DFT results

FeMnCr6 (P4/mmm)
functional: DFT (r2SCAN)
remark: doubtful
a: 4.171 angstrom
c: 5.894 angstrom

GaPt2Mg (I4/mmm), Li(Mg), 1 out of 8
functional: HSEsol
DOS near EF (about ±0.4 eV): 0.175 states/eV per atom

Mn2WSi (Fm-3m), (110) surface, film 4.1 angstroms in thickness
functional: r2SCAN+SOC
remark: doubtful
E_vac − EF: 4.84 eV

CuHg2GaS4 (I-4), Al substituting for Hg (site 1 of 2), 1 in 8
functional: DFT (PBEsol)
ΔE_sub: -1.01 eV

Y2PTe (P63/mmc)
functional: MS-B86bl
DOS near EF (about ±0.2 eV): 0.425 states/eV per atom

CaYSn2 (P4/mmm), La substituting for Y, 10% La
functional: DFT (r2SCAN)
DOS near EF (about ±0.4 eV): 0.570 states/eV per atom

HfGeO4 (Cmmm)
functional: HSE06@PBE
computed electronic band gap: 3.44 eV

V3B2 (P4/mbm), (100) surface, 5.7 Å film
functional: DFT (PBEsol)
E_vac − EF: 4.16 eV

Nb4B2SnAs (P-6m2)
functional: MACE-MPA-0 (machine-learned potential)
ΔHf: -0.55 eV/atom

YB4 (P4/mbm), O(B) (site 1 of 3), 1 out of 32
functional: DFT (PBEsol)
ΔE_sub: 1.19 eV

Ru4Hf3Ge (Pmmm), As(Ge), 1 out of 4
functional: r2SCAN+SOC
DOS near EF (about ±0.4 eV): 0.274 states/eV per atom

CdHg2Zn3Te6 (P31m)
functional: DFT (PBEsol)
ΔHf: -0.28 eV/atom

AgIrSc2 (P4/mmm), Ru(Ir), 1 out of 8
functional: hybrid DFT (HSE06)
DOS near EF (about ±0.4 eV): 0.448 states/eV per atom

A15 PbNb3 (Pm-3n)
functional: rVV10
volume per atom: 19.8 Å^3/atom
experiment: volume 18.96 Å³/atom (diffraction)

In2Ga3Sb5 (I-4m2), (100) surface, 8.9 Å film
functional: DFT (PBEsol)
conduction band minimum below the vacuum level: 4.05 eV

Zn3HgSTe3 (Amm2)
functional: DFT (r2SCAN)
computed lowest direct bandgap: 0.502 eV